Crystal; Symmetry; Case; experiment; Method; Calculated smallest direct gap [eV]
zincite (zinc(II) oxide); -; (10-10) slab, 8.5 Å film; bulk ZnO (P63mc): band gap 3.37 eV (powder, 10 K, photoluminescence); PBE0@PBE; 3.375
zinc-blende GaP; F-43m; (110) surface, 15.4 Å film; bulk GaP (zincblende, F-43m): smallest direct gap 2.78 eV (300 K); MS2; 2.010
ZrSnS4; C2/m, monoclinic; freestanding sheet, 1 layer; -; rev-vdW-DF2; 0.818
o-hafnia; Pca2_1, orthorhombic; -; HfO2 (monoclinic, P21/c): smallest direct gap 5.61 eV (powder, 300 K, diffuse reflectance); rSCAN; 5.087
ordered Hg0.8Zn0.2Te (11-20) surface; R3m, rhombohedral; 4.5 Å film; -; GGA-PBEsol; 1.449
diamond cubic silicon (0 0 1) surface; -; 8.2 Å film, hydrogen-capped; bulk Si (Fd-3m): smallest direct gap 3.5 eV (single crystal, approximate); r²SCAN; 1.719
ordered Mg0.5Zn0.5Br2; C2/m, monoclinic; -; -; PBE+D3(BJ); 3.449
GaAlO3; R-3; (11-20) surface, 7.4 Å film; GaAlO3 (alloy, R-3c): band gap 6.45 eV (film, XPS energy-loss onset); HSE06@PBE; 3.897
C (carbon); Ia-3, cubic; -; C (diamond, Fd-3m): smallest direct gap 7.3 eV (Γ25'v to Γ15c); HSE06@PBE; 3.474
Hg3S2Te (11-20) surface; P3m1, trigonal; 8.5 Å film; -; PBE+D3(BJ); 0.745
Ga3As2Sb (1 0 0) surface; Imm2, orthorhombic; 8.2 Å film; -; HSE06@PBE; 1.614
CdHgTe2; Pmn21; (100) surface, 4.6 Å film; -; HSEsol; 2.601
ordered Sc0.5Ga0.5N (0 1 0) surface; Pmmn, orthorhombic; 9.0 Å film; -; HSE; 3.121
CdZn2S2Se (1 0 0) surface; Imm2, orthorhombic; 8.0 Å film; -; GLLB-SC; 3.302
LaYO3 (lanthanum yttrium oxide); P2_1/m, monoclinic; (0 1 0) slab, 3.8 Å film; -; LDA; 3.394
GeAsSe; Pnna, orthorhombic; freestanding sheet, 1 layer; -; HSE; 2.801